DFT results

When Pd3P2S8 (P-3m1) is measured, a = 6.836, c = 7.239 Å (diffraction).
Task: estimate the rev-vdW-DF2 result for Pd3P2S8 (palladium thiophosphate) (P-3m1).
Answer: unit cell dimension a 6.871 Å and lattice parameter c 7.319 Å

Q: What does vdW-DF3-opt2 give for Lu5Sn3 (P63/mcm)?
A: The unit cell dimension a is 8.687 Å and the lattice parameter c is 6.314 Å.

When FePt3 (Pm-3m) is measured, a = 3.866 Å (X-ray powder diffraction).
Task: estimate the PBE0 result for isoferroplatinum (FePt3).
Answer: unit cell dimension a 3.893 Å

Experimentally, PbS (Fm-3m) has a = 5.936 Å (halite, 298 K).
Q: What does optB86b-vdW give for galena (PbS) (Fm-3m)?
A: The unit cell dimension a is 5.955 Å.

Measurements on FePt (P4/mmm) find a = 2.719, c = 3.722 Å (ordered FePt, small tetragonal cell).
Q: What does r2SCAN0 give for L10 iron platinum?
A: The unit cell dimension a is 2.756 Å and the lattice parameter c is 3.754 Å.

In the lab, YNiSb (F-43m) shows a = 6.312 Å (diffraction).
Task: estimate the revPBE+D3 result for YNiSb (F-43m).
Answer: unit cell dimension a 6.251 Å

As measured, Cs2HgSn3S8 (P212121) has a = 7.667, b = 12.341, c = 17.901 Å (293 K, diffraction, on the paper's own axes).
Q: What does BLYP give for Cs2HgSn3S8 (P2_12_12_1) (remark: it relaxed far from the starting structure)?
A: The unit cell dimension a is 8.111 Å, the unit-cell parameter b is 14.452 Å and the lattice parameter c is 18.947 Å.

In experiments on TiCoSn (F-43m), a = 6.009 Å (diffraction).
Task: estimate the r2SCAN+rVV10 result for TiCoSn (F-43m).
Answer: unit cell dimension a 5.912 Å